DFT results

When IrN2 (space group P21/c) (-0.75% uniaxial strain along [100]) is calculated with B3LYP+SOC, the cell volume per atom is 9.3 Å³ per atom.

When K₂CuCl (space group Cmcm, no. 63) is calculated with PBEsol+U, the near-Fermi-level density of states (DOS, window half-width ≈ 0.2 eV) is 0.219 states/eV per atom.

We ran PBEsol on LHO (space group C2/m, no. 12) and found that its cell volume per atom is 17.7 Å³ per atom.

We ran HSE06 on CsLaTi₂O₆ (space group C2/m, no. 12) and found that its mass density is 4.423 g/cc, its average nearest-neighbour interatomic distance is 1.994 angstrom, its lattice parameter along the a axis is 11.81 angstrom, its length of lattice vector b is 5.508 angstrom, its lattice constant c is 5.792 angstrom and its lattice parameter β (conventional cell) is 112.5 deg.

We ran PBEsol on half-Heusler TiPtGe (space group F-43m) (-0.75% uniaxial strain along [110]) and found that its strain energy is 0.541 meV atom⁻¹ and its uniaxial stress (tension positive) is -1.325 GPa.

When FrBa₂F₅ (space group I4/mmm, no. 139) is calculated with r²SCAN, the computed Eg (direct) is 6.543 eV.

We ran r²SCAN+rVV10 on Sc₂BiO₂ (space group I4/mmm, no. 139) and found that its cell volume per atom is 16.9 Å³ per atom.

We ran LDA on beta-TaNO (space group P2₁/c, no. 14) and found that its cell volume per atom is 10.3 Å³ per atom. In the lab, it shows a volume of 10.66 Å³/atom (diffraction).

We ran HSE06 on KNa₂Au₃P₂ (space group R3̄m, no. 166) and found that its lattice parameter along the a axis is 5.929 angstrom, its lattice constant c is 18.78 angstrom, its mass density is 6.428 g/cc, its average nearest-neighbour interatomic distance is 2.673 angstrom, its shortest K–neighbor distance in the first coordination shell is 3.568 angstrom and its maximum distance from K to its first-shell neighbors is 3.719 angstrom.

We ran PBEsol on BaSi2 (space group P4332) (-2% biaxial strain in the (111) plane) and found that its lowest optical phonon frequency at Γ (imaginary shown as negative) is 55.59 1/cm.

When Zn2AuCu (space group P4/mmm) (on the lattice of Pt2AuCu) is calculated with PBEsol, the near-Fermi-level density of states (DOS, window half-width ≈ 0.2 eV) is 0.274 states/eV per atom, the average Fermi velocity is 9.675 10⁵ m/s, the isotropically averaged Drude plasma energy is 8.545 eV, the Drude plasma frequency for light polarized in the basal plane is 8.565 eV, the Drude plasma frequency for light polarized along c is 8.505 eV and the direction-averaged ρλ is 8.253 10⁻¹⁶ Ω m².

When FePdNi (space group I4mm, no. 107) is calculated with PBEsol, the lattice parameter along the a axis is 2.626 angstrom, the lattice constant c is 10.64 angstrom, the mass density is 10.00 g/cc and the average nearest-neighbour interatomic distance is 2.507 angstrom.